At the DFT (PBEsol) level, rock salt zinc selenide shows a Poisson's ratio νH in the Hill approximation of 0.297, a longitudinal acoustic velocity (polycrystalline average) of 4.522 km/s, a polycrystalline transverse sound velocity of 2.430 km/s and an elastic-constant Debye temperature TD of 306.5 K. Experiment gives ZnSe (F-43m) a longitudinal speed of sound of 4.37 km/s, a transverse speed of sound of 2.46 km/s and a Debye temperature of 276 K (calorimetric, T→0 limit from published cryogenic heat capacities). Experiment gives ZnSe (sphalerite, F-43m) a Poisson's ratio of 0.28 (CVD material).

At the DFT (r2SCAN) level, BaMnAl3 (space group Pm-3m, no. 221) shows a Poisson's ratio νH in the Hill approximation of 0.209, a longitudinal acoustic velocity (polycrystalline average) of 5.738 km/s, a polycrystalline transverse sound velocity of 3.482 km/s and an elastic-constant Debye temperature TD of 411.8 K.

According to DFT (PBEsol), Ti4Mn3Ir (space group Pmmm, no. 47) has a Poisson's ratio νH in the Hill approximation of 0.311, a longitudinal acoustic velocity (polycrystalline average) of 6.157 km/s, a polycrystalline transverse sound velocity of 3.227 km/s and an elastic-constant Debye temperature TD of 454.7 K.

According to MACE-MPA-0 (machine-learned potential), Ta6CrGa (space group Pm-3, no. 200) has a Poisson's ratio νH in the Hill approximation of 0.300, a longitudinal acoustic velocity (polycrystalline average) of 3.912 km/s, a polycrystalline transverse sound velocity of 2.093 km/s and an elastic-constant Debye temperature TD of 271.2 K.

At the PET-MAD-S 1.6+D3(BJ) (machine-learned potential) level, NaSr2O6At (space group Fm-3m, no. 225) shows a Poisson's ratio νH in the Hill approximation of 0.211, a longitudinal acoustic velocity (polycrystalline average) of 5.539 km/s, a polycrystalline transverse sound velocity of 3.354 km/s and an elastic-constant Debye temperature TD of 457.0 K.

According to MACE-MPA-0 (machine-learned potential), ScMg2Cu2 (space group P-1, no. 2) has a Poisson's ratio νH in the Hill approximation of 0.299, a longitudinal acoustic velocity (polycrystalline average) of 4.929 km/s, a polycrystalline transverse sound velocity of 2.640 km/s and an elastic-constant Debye temperature TD of 330.5 K.

At the DFT (r2SCAN) level, A15 Mo3Si (space group Pm-3n) shows a Poisson's ratio νH in the Hill approximation of 0.274, a longitudinal acoustic velocity (polycrystalline average) of 7.091 km/s, a polycrystalline transverse sound velocity of 3.957 km/s and an elastic-constant Debye temperature TD of 537.0 K. Experimentally, it has a Debye temperature of 560 K (polycrystal, calorimetric, low-temperature specific heat).

At the MACE-MPA-0 (machine-learned potential) level, Pb2CrReO6 (space group Fm-3m, no. 225) shows a Poisson's ratio νH in the Hill approximation of 0.322, a longitudinal acoustic velocity (polycrystalline average) of 4.637 km/s, a polycrystalline transverse sound velocity of 2.378 km/s and an elastic-constant Debye temperature TD of 337.9 K.

According to DFT (PBEsol), MgCu4Bi (space group F-43m, no. 216) has a Poisson's ratio νH in the Hill approximation of 0.343.

At the DFT (PBEsol) level, Cr3Au5 (space group Cmmm, no. 65) (remark: not the ground state; doubtful: it relaxed to a cell whose proportions differ from the given one's by over 8%) shows a Poisson's ratio νH in the Hill approximation of 0.384, a longitudinal acoustic velocity (polycrystalline average) of 3.563 km/s, a polycrystalline transverse sound velocity of 1.546 km/s and an elastic-constant Debye temperature TD of 204.8 K.